Simulation summary

## triclinic Mo<sub>2</sub>O<sub>11</sub>V<sub>2</sub> (P1)
r²SCAN+U results
remark: without LO-TO splitting
highest optical phonon frequency at Γ: 1022 cm-1

## tetragonal AgCuGeMgTe<sub>4</sub> (I-4), temperature: 900, bands: hse06, carriers: holes, doping: 19
perturbation theory (r²SCAN) results
clamped-ion permittivity ε<sub>∞</sub> used for AMSET transport calculations: 11.2

## C40 niobium disilicide
r²SCAN, at 300 K with vibrations results
phonon-corrected volume V at 300 K from the r2SCAN meta-GGA: 14.69 Å3/atom
expt.: volume = 14.60 Å³/atom (diffraction)

## L10 HgPt, (111) surface
r2SCAN meta-GGA results
surface energy per unit area: 0.90 J/m²

## rhombohedral AlInLi<sub>2</sub> (R-3m), (01-18) surface
r2SCAN meta-GGA results
surface energy per unit area: 0.69 J/m²

## PbCu2SiTe4 (I-42m)
r2SCAN meta-GGA results
theoretical min. direct gap: 1.27 eV

## HP-bismuth trioxide, (11-21) surface
r²SCAN+rVV10 results
surface energy per unit area: 0.69 J/m²

## trigonal AgBiS<sub>3</sub>Sn (P3m1), carriers: holes, per-atom: 0.05
r2SCAN meta-GGA results
remark: the doped crystal may be unstable
r2SCAN T<sub>c</sub> for p-type doping of 0.05 holes per atom: 12.6 K
r2SCAN superconducting transition temperature from anisotropic theory with 0.05 holes per atom: 13.6 K
electron-phonon coupling strength calculated with r2SCAN at a hole concentration of 0.05 per atom: 1.34
logarithmic average frequency of the Eliashberg function α²F(ω) from r2SCAN with 0.05 doped holes per atom: 9.8 meV